Calculated properties

Compound & Symmetry & System & Functional & Remark & Average volume per atom [Å3/atom] & experimental value \\
\hline
NiPd4In & Cmmm & - & HISS & doubtful: it relaxed to a cell whose proportions differ from the given one's by over 8% & 15 & - \\
Au$_{3}$In$_{4}$ & C2/m, No. 12 & - & PBEsol & - & 22 & - \\
ordered AlAs$_{0.875}$Sb$_{0.125}$ & R3, No. 146 & - & LDA & - & 21 & - \\
Cs2CaMn2Te4 & C2/m & - & PET-OMat-S (machine-learned potential) & not the ground state & 38 & - \\
V2MnGa & Ama2 & - & r2SCAN & - & 13 & - \\
Pt6Ni5Si & Cmmm & - & PET-OMat-S (machine-learned potential) & - & 13 & - \\
Zr$_{3}$PtNiAgAl$_{3}$ & P$\bar{6}$, No. 174 & - & PBEsol & - & 17 & - \\
Ca4Zn2N2AsP & Pm & - & PBEsol & - & 19 & - \\
silicon carbide (SiC) & P6$_{3}$/mmc, No. 194 & - & rev-vdW-DF2 & - & 15 & SiC (R3m): volume = 10.35 Å³/atom (diffraction) \\
LaSH & P$\bar{6}$m2, No. 187 & at 12 gigapascals & HSE06 & - & 16 & - \\
ordered RbO$_{2}$I$_{0.25}$Cl$_{0.75}$ & Imm2, No. 44 & [010] axis strained uniaxially by -2% & r2SCAN & - & 20 & - \\
Cu$_{3}$Ni$_{3}$Sn$_{2}$ & Pm, No. 6 & ε$_{biax}$ = -2.4% in the (010) plane & PBEsol & - & 13 & - \\
Cd$_{2}$ScPd$_{3}$ & P4/mmm, No. 123 & - & PBEsol & - & 17 & - \\
V$_{2}$MoTe$_{6}$ & C2/m, No. 12 & [100] axis strained uniaxially by +0.75% & HSE06+D3(BJ) & - & 23 & - \\
Cd$_{2}$ZnO$_{2}$Cl$_{2}$ & C2/m, No. 12 & - & PBEsol & - & 17 & - \\
Fe$_{7}$Ni & Cmmm, No. 65 & - & PET-OMat-S (machine-learned potential) & - & 11 & - \\
La2Li3AlGa4 & P-4m2 & - & PET-OMat-S (machine-learned potential) & - & 20 & - \\
lakargiite (calcium zirconate) & - & [010] axis strained uniaxially by -1.6% & r2SCAN & - & 13 & unstrained CaZrO3 (Pnma): volume = 12.87 Å³/atom (diffraction) \\
cadmium sulphide (CdS) & R3m, No. 160 & [1$\bar{1}$00] axis strained uniaxially by -3% & Stillinger-Weber (force field) & - & 24 & unstrained CdS (F-43m): volume = 24.81 Å³/atom (diffraction) \\
Fe$_{5}$Si & P$\bar{3}$m1, No. 164 & - & MACE-MPA-0 (machine-learned potential) & - & 11 & - \\
Ba$_{2}$TiO$_{2}$S$_{2}$ & P2$_{1}$/m, No. 11 & - & r2SCAN & - & 24 & - \\
Sr$_{3}$MoO$_{6}$ & C2/m, No. 12 & at 10 gigapascals & HSE06 & - & 14 & - \\
Ti$_{4}$CoNiAl$_{5}$ & Pm, No. 6 & ε$_{biax}$ = -1% in the (010) plane & CHGNet 0.3.0 (machine-learned potential) & - & 16 & - \\
Ni$_{7}$Ag & Fm$\bar{3}$m, No. 225 & - & PET-OMat-S (machine-learned potential) & - & 12 & - \\